DFT results

compound, space group, functional, result, experiment
PdZnF₆ (palladium zinc fluoride), R3̄, GGA-PBEsol, shear modulus (Hill average) 27.22 GPa; Young's modulus (Hill average) 66.38 GPa; elastic constant C11 64.45 GPa; elastic constant C12 7.08 GPa; elastic constant C13 37.84 GPa, -
ordered ZnTe₀.₇₅Se₀.₂₅, P4̄3m, Stillinger-Weber (force field), shear modulus (Hill average) 25.76 GPa; Young's modulus (Hill average) 68.17 GPa; highest zone-centre vibration of the computed cell 301.7 cm⁻¹; energy of mixing from ZnSe and ZnTe in the F-43m structure 10.24 meV/atom; Poisson's ratio (Hill average) 0.323; longitudinal speed of sound in a polycrystal 4.204 km/s, -
InN (indium nitride), -, GGA-PBEsol, shear modulus (Hill average) 54.11 GPa; Young's modulus (Hill average) 143.2 GPa; elastic constant C11 214.5 GPa; elastic constant C12 106.2 GPa; elastic constant C13 88.13 GPa; elastic constant C33 222.1 GPa, "C12 = 104 GPa (wurtzite, 300 K); InN (P63mc): C11 = 225 GPa (film, grazing-incidence inelastic x-ray scattering), C13 = 108 GPa (film, grazing-incidence inelastic x-ray scattering), C33 = 265 GPa (film, grazing-incidence inelastic x-ray scattering)"
ordered Na₀.₅Li₁.₅S, Pn3̄m, PET-OMAD-S (machine-learned potential), shear modulus (Hill average) 15.32 GPa; Young's modulus (Hill average) 40.30 GPa; highest zone-centre vibration of the computed cell 409.4 cm⁻¹; energy of mixing from Li2S and Na2S in the Fm-3m structure 70.90 meV/atom; Poisson's ratio (Hill average) 0.316; longitudinal speed of sound in a polycrystal 5.774 km/s, -
Ca-Pd-Mg compound Ca₂Pd₂Mg, Immm, PET-OMAD-S (machine-learned potential), shear modulus (Hill average) 25.89 GPa; Young's modulus (Hill average) 67.50 GPa; Poisson's ratio (Hill average) 0.303; longitudinal speed of sound in a polycrystal 4.381 km/s; transverse speed of sound in a polycrystal 2.327 km/s; elastic Debye temperature 276.1 K, -
ordered LiBr₀.₅Cl₀.₅, P4/mmm, GGA-PBEsol, shear modulus (Hill average) 21.07 GPa; Young's modulus (Hill average) 51.78 GPa; highest zone-centre vibration of the computed cell 282.5 cm⁻¹; energy of mixing from LiCl and LiBr in the Fm-3m structure 15.36 meV/atom; Poisson's ratio (Hill average) 0.229; longitudinal speed of sound in a polycrystal 4.493 km/s, -
TiIrAl, I4mm, MACE-MPA-0 (machine-learned potential), shear modulus (Hill average) 73.34 GPa; Young's modulus (Hill average) 192.3 GPa; elastic constant C11 268.3 GPa; elastic constant C12 136.7 GPa; elastic constant C13 119.1 GPa; elastic constant C33 244.2 GPa, -
ordered K₀.₇₅Li₀.₂₅F, Pm3̄m, GGA-PBEsol, shear modulus (Hill average) 20.43 GPa; Young's modulus (Hill average) 51.90 GPa; highest zone-centre vibration of the computed cell 268.7 cm⁻¹; Poisson's ratio (Hill average) 0.270; longitudinal speed of sound in a polycrystal 5.130 km/s; transverse speed of sound in a polycrystal 2.878 km/s, -